rock-salt ScN by optB88-vdW (remark: doubtful: so small a gap may close between the k-points) → calculated band gap 0.03 eV [expt.: band gap = 0.9 eV]
HfMn<sub>3</sub>Fe<sub>3</sub>SiGe<sub>5</sub> [P2], (100) biaxial strain, ε = -0.8% by AM05 → calculated band gap 0.00 eV
Zr<sub>4</sub>RuPt<sub>3</sub>Si<sub>4</sub> [Pm] by GGA-PBE → calculated band gap 0.00 eV
CaZrTa<sub>2</sub>O<sub>8</sub> [C2], (100) biaxial strain, ε = -1% by GGA-PBE → calculated band gap 3.55 eV
WMo3S8 [Pmm2] by GFN1-xTB (tight binding) (remark: doubtful: it relaxed to a cell whose proportions differ from the given one's by over 8%) → calculated band gap 1.03 eV
Sb<sub>4</sub>S<sub>3</sub>SeTe<sub>2</sub>, two-dimensional crystal, uniaxial ΔL/L<sub>0</sub> = +1.2% along the in-plane direction orthogonal to a shortest lattice vector by PBE+D3(BJ) → calculated band gap 0.60 eV
SnGe<sub>3</sub> [P3m1] by HSE06 (remark: doubtful: the k-points may have missed a band edge, or a crossing of bands) → calculated band gap 0.24 eV
MgZnO<sub>2</sub> [I-42d] by HSE06@PBE → calculated band gap 3.66 eV [expt.: MgZnO2 (alloy, P63mc): band gap = 4.5 eV (film)]